{"compound": "C₁₀H₈Cl₂AgI₂N₂", "space_group": "P1̄", "system": "(001) plane strained biaxially by -2.4%", "method": "r2SCAN+D3(BJ)", "unit-cell parameter a [Å]": 3.937, "lattice parameter b [Å]": 8.222, "lattice parameter c [Å]": 10.37, "crystal density [g/cc]": 2.956, "avg. NN distance rNN [Å]": 1.365, "shortest Cl–neighbor distance in the first coordination shell [Å]": 2.487}
{"compound": "SrMgAg₅", "space_group": "I4̄m2", "method": "r2SCAN", "unit-cell parameter a [Å]": 7.265, "lattice parameter c [Å]": 5.485, "crystal density [g/cc]": 7.472, "avg. NN distance rNN [Å]": 2.842, "shortest Mg–neighbor distance in the first coordination shell [Å]": 2.743, "distance from Mg to its farthest first-shell neighbor [Å]": 2.968}
{"compound": "Ba₂AlNbO₆", "space_group": "Fm3̄m", "system": "(111) plane strained biaxially by +1%", "method": "HSE06", "unit-cell parameter a [Å]": 7.988, "crystal density [g/cc]": 6.394, "avg. NN distance rNN [Å]": 2.154, "shortest Ba–neighbor distance in the first coordination shell [Å]": 2.807, "distance from Ba to its farthest first-shell neighbor [Å]": 2.838, "perpendicular strain ε⊥ along the (111) normal [%]": -0.448}
{"compound": "TiNiSi-type MnCoSi", "method": "PBEsol", "unit-cell parameter a [Å]": 5.618, "lattice parameter b [Å]": 3.614, "lattice parameter c [Å]": 6.806, "crystal density [g/cc]": 6.823, "avg. NN distance rNN [Å]": 2.315, "shortest Si–neighbor distance in the first coordination shell [Å]": 2.238, "observed": "a = 5.863, b = 3.689, c = 6.859 Å (polycrystal, 295 K, X-ray diffraction, on the paper's own axes)"}
{"compound": "PdAg₂Se", "space_group": "Cmcm", "system": "(001) plane strained biaxially by -0.75%", "method": "r2SCAN", "unit-cell parameter a [Å]": 8.097, "lattice parameter b [Å]": 6.185, "lattice parameter c [Å]": 5.906, "crystal density [g/cc]": 9.008, "avg. NN distance rNN [Å]": 2.543, "shortest Pd–neighbor distance in the first coordination shell [Å]": 2.434}
{"compound": "CoPdB₂", "space_group": "P2₁/c", "system": "uniaxially strained by -2% along [010]", "method": "PBEsol", "unit-cell parameter a [Å]": 6.178, "lattice parameter b [Å]": 3.964, "lattice parameter c [Å]": 5.793, "crystal density [g/cc]": 8.754, "avg. NN distance rNN [Å]": 1.957, "shortest B–neighbor distance in the first coordination shell [Å]": 1.729}
{"compound": "Sc4SnSe3", "space_group": "Cmmm", "system": "-0.75% biaxial strain in the (010) plane", "method": "r2SCAN", "unit-cell parameter a [Å]": 7.865, "lattice parameter b [Å]": 11.20, "lattice parameter c [Å]": 3.893, "crystal density [g/cc]": 5.186, "avg. NN distance rNN [Å]": 2.756, "shortest Sc–neighbor distance in the first coordination shell [Å]": 2.724}
{"compound": "Co₄PtAl₅", "space_group": "P4/mmm", "system": "(001) plane strained biaxially by -0.8%", "method": "r2SCAN", "unit-cell parameter a [Å]": 2.782, "lattice parameter c [Å]": 15.22, "crystal density [g/cc]": 7.976, "avg. NN distance rNN [Å]": 2.465, "shortest Pt–neighbor distance in the first coordination shell [Å]": 2.682, "distance from Pt to its farthest first-shell neighbor [Å]": 2.782}
{"compound": "C₂₈H₂₀N₂O₄", "space_group": "C2/c", "method": "r2SCAN+D3(BJ)", "unit-cell parameter a [Å]": 23.28, "lattice parameter b [Å]": 5.301, "lattice parameter c [Å]": 17.30, "crystal density [g/cc]": 1.489, "avg. NN distance rNN [Å]": 1.159, "conventional unit-cell parameter β [degrees]": 110.4, "observed": "a = 23.385, b = 5.364, c = 17.487 Å (single crystal, 123 K, single-crystal X-ray diffraction, on the paper's own axes)"}
{"compound": "Hf₂IrSi₂", "space_group": "P4/mbm", "method": "r2SCAN", "unit-cell parameter a [Å]": 6.224, "lattice parameter c [Å]": 4.159, "crystal density [g/cc]": 12.48, "avg. NN distance rNN [Å]": 2.515, "shortest Hf–neighbor distance in the first coordination shell [Å]": 2.705, "distance from Hf to its farthest first-shell neighbor [Å]": 3.272}
{"compound": "Sc₄N₂Te₃", "space_group": "Pnma", "system": "uniaxially strained by +1.5% along [100]", "method": "HSE06", "unit-cell parameter a [Å]": 6.923, "lattice parameter b [Å]": 11.17, "lattice parameter c [Å]": 10.55, "crystal density [g/cc]": 4.807, "avg. NN distance rNN [Å]": 2.336, "shortest Sc–neighbor distance in the first coordination shell [Å]": 2.015}
{"compound": "TbHO₂", "space_group": "P2₁/m", "method": "PBEsol", "unit-cell parameter a [Å]": 4.287, "lattice parameter b [Å]": 3.634, "lattice parameter c [Å]": 5.973, "crystal density [g/cc]": 7.230, "avg. NN distance rNN [Å]": 1.623, "conventional unit-cell parameter β [degrees]": 108.6, "observed": "a = 6.04, b = 3.69, c = 4.33 Å (X-ray diffraction, on the paper's own axes), density 6980 kg/m³ (monoclinic)"}
{"compound": "Sr₃MoO₆", "space_group": "C2/m", "system": "uniaxially strained by -1.5% along [010]", "method": "HSE06", "unit-cell parameter a [Å]": 10.09, "lattice parameter b [Å]": 5.809, "lattice parameter c [Å]": 5.997, "crystal density [g/cc]": 5.139, "avg. NN distance rNN [Å]": 2.082, "shortest Mo–neighbor distance in the first coordination shell [Å]": 1.909}
{"compound": "TiRuAl", "space_group": "Amm2", "system": "uniaxially strained by -1.5% along [001]", "method": "r2SCAN", "unit-cell parameter a [Å]": 8.039, "lattice parameter b [Å]": 5.247, "lattice parameter c [Å]": 8.686, "crystal density [g/cc]": 6.379, "avg. NN distance rNN [Å]": 2.577, "shortest Ti–neighbor distance in the first coordination shell [Å]": 2.705}
{"compound": "MgGeAs₂", "space_group": "I4̄2d", "system": "at a pressure of 1 GPa", "method": "HSE06", "unit-cell parameter a [Å]": 5.928, "lattice parameter c [Å]": 11.03, "crystal density [g/cc]": 4.229, "avg. NN distance rNN [Å]": 2.468, "shortest As–neighbor distance in the first coordination shell [Å]": 2.424, "distance from As to its farthest first-shell neighbor [Å]": 2.599}
{"compound": "C₄H₅ClN₂O₄", "space_group": "P2₁/c", "system": "at a pressure of 3 GPa", "method": "HSE06+D3", "unit-cell parameter a [Å]": 4.986, "lattice parameter b [Å]": 8.332, "lattice parameter c [Å]": 14.57, "crystal density [g/cc]": 2.077, "avg. NN distance rNN [Å]": 1.195, "shortest Cl–neighbor distance in the first coordination shell [Å]": 1.424, "observed": "C4H5ClN2O4 (P21/c): a = 5.276, b = 8.627 Å (294 K, diffraction, on the paper's own axes)"}
{"compound": "In4AlP2Sb3", "space_group": "C2", "method": "r2SCAN", "unit-cell parameter a [Å]": 13.73, "lattice parameter b [Å]": 6.215, "lattice parameter c [Å]": 9.773, "crystal density [g/cc]": 5.101, "avg. NN distance rNN [Å]": 2.569, "conventional unit-cell parameter β [degrees]": 134.5}
{"compound": "HfS₂", "system": "sheet", "method": "r2SCAN", "unit-cell parameter a [Å]": 3.639, "avg. NN distance rNN [Å]": 2.541, "thickness d from the bottommost to the topmost atom [Å]": 2.859}
{"compound": "Au₆ZnGa", "space_group": "Fmmm", "method": "PBEsol", "unit-cell parameter a [Å]": 6.036, "lattice parameter b [Å]": 6.445, "lattice parameter c [Å]": 13.46, "crystal density [g/cc]": 16.71, "avg. NN distance rNN [Å]": 2.732}
{"compound": "corundum-type Ti₂O₃", "method": "r2SCAN", "unit-cell parameter a [Å]": 5.103, "lattice parameter c [Å]": 13.80, "crystal density [g/cc]": 4.601, "avg. NN distance rNN [Å]": 2.015, "shortest O–neighbor distance in the first coordination shell [Å]": 2.015, "distance from O to its farthest first-shell neighbor [Å]": 2.067, "observed": "a = 5.157, c = 13.61 Å (corundum, 296 K, X-ray diffraction), density 4.6 g/cm³ (trigonal)"}
{"compound": "ZnTiO₃", "space_group": "R3̄", "method": "r2SCAN", "unit-cell parameter a [Å]": 5.083, "lattice parameter c [Å]": 28.06, "crystal density [g/cc]": 5.118, "avg. NN distance rNN [Å]": 1.893}
{"compound": "CoPtNi₂Si₄", "space_group": "Pmm2", "method": "PBEsol", "unit-cell parameter a [Å]": 3.158, "lattice parameter b [Å]": 3.191, "lattice parameter c [Å]": 9.554, "crystal density [g/cc]": 8.345, "avg. NN distance rNN [Å]": 2.312}
{"compound": "EuAu", "space_group": "Cmcm", "system": "(001) plane strained biaxially by +1.6%", "method": "PBEsol", "unit-cell parameter a [Å]": 4.085, "lattice parameter b [Å]": 11.28, "lattice parameter c [Å]": 4.516, "crystal density [g/cc]": 11.14, "avg. NN distance rNN [Å]": 3.011, "shortest Au–neighbor distance in the first coordination shell [Å]": 2.907}
{"compound": "V3PbC", "space_group": "Cmcm", "system": "at 4 GPa", "method": "r2SCAN", "unit-cell parameter a [Å]": 3.106, "lattice parameter b [Å]": 11.40, "lattice parameter c [Å]": 7.867, "crystal density [g/cc]": 8.873, "avg. NN distance rNN [Å]": 2.165, "shortest C–neighbor distance in the first coordination shell [Å]": 1.990}
{"compound": "C₂HBr₅", "space_group": "Pnma", "system": "at a pressure of 1.5 GPa", "method": "r2SCAN+D3(BJ)", "unit-cell parameter a [Å]": 10.32, "lattice parameter b [Å]": 10.95, "lattice parameter c [Å]": 6.411, "crystal density [g/cc]": 3.893, "avg. NN distance rNN [Å]": 1.674, "average Br-site bond length (first coordination sphere) [Å]": 1.940}
{"compound": "C22H18O2", "space_group": "P-1", "system": "at 3 GPa", "method": "rVV10", "unit-cell parameter a [Å]": 7.833, "lattice parameter b [Å]": 9.064, "lattice parameter c [Å]": 9.788, "crystal density [g/cc]": 1.583, "avg. NN distance rNN [Å]": 1.145, "shortest C–neighbor distance in the first coordination shell [Å]": 1.082, "observed": "C22H18O2 (P-1): a = 8.128, b = 9.465, c = 10.758 Å (single crystal, 100 K, single-crystal X-ray diffraction, on the paper's own axes)"}
{"compound": "Sr₂Sc₂O₅", "space_group": "P4/mmm", "method": "HSE06", "unit-cell parameter a [Å]": 4.062, "lattice parameter c [Å]": 7.852, "crystal density [g/cc]": 4.423, "avg. NN distance rNN [Å]": 2.175, "shortest Sc–neighbor distance in the first coordination shell [Å]": 1.954, "distance from Sc to its farthest first-shell neighbor [Å]": 2.058}
{"compound": "Ag₂ZnO₄", "space_group": "I4₁/a", "method": "r2SCAN", "unit-cell parameter a [Å]": 5.589, "lattice parameter c [Å]": 10.37, "crystal density [g/cc]": 7.075, "avg. NN distance rNN [Å]": 2.010}
{"compound": "Li2CaAg2As2", "space_group": "R-3m", "system": "+1.5% uniaxial strain along [0001]", "method": "r2SCAN", "unit-cell parameter a [Å]": 4.440, "lattice parameter c [Å]": 23.41, "crystal density [g/cc]": 5.228, "avg. NN distance rNN [Å]": 2.697, "shortest Ag–neighbor distance in the first coordination shell [Å]": 2.594, "distance from Ag to its farthest first-shell neighbor [Å]": 2.741}
{"compound": "tetragonal BaTiO3", "space_group": "P4mm", "system": "+1.2% uniaxial strain along [110]", "method": "PBEsol", "unit-cell parameter a [Å]": 3.981, "lattice parameter c [Å]": 4.010, "crystal density [g/cc]": 6.093, "avg. NN distance rNN [Å]": 2.096, "average lateral strain [%]": -0.383, "observed": "unstrained BaTiO3 (P4mm): a = 4.01 Å; unstrained BaTiO3 (perovskite, P4mm): density 6 g/cm³ (approximate)"}
{"compound": "Ba₂ZnAsBi", "space_group": "Cmc2₁", "method": "PBEsol", "unit-cell parameter a [Å]": 4.397, "lattice parameter b [Å]": 18.13, "lattice parameter c [Å]": 8.315, "crystal density [g/cc]": 6.253, "avg. NN distance rNN [Å]": 2.838}
{"compound": "Cd₄OS₃", "space_group": "Pmn2₁", "system": "uniaxially strained by +1.5% along [100]", "method": "HSE06", "unit-cell parameter a [Å]": 8.183, "lattice parameter b [Å]": 6.932, "lattice parameter c [Å]": 6.500, "crystal density [g/cc]": 5.060, "avg. NN distance rNN [Å]": 2.343, "shortest O–neighbor distance in the first coordination shell [Å]": 2.223}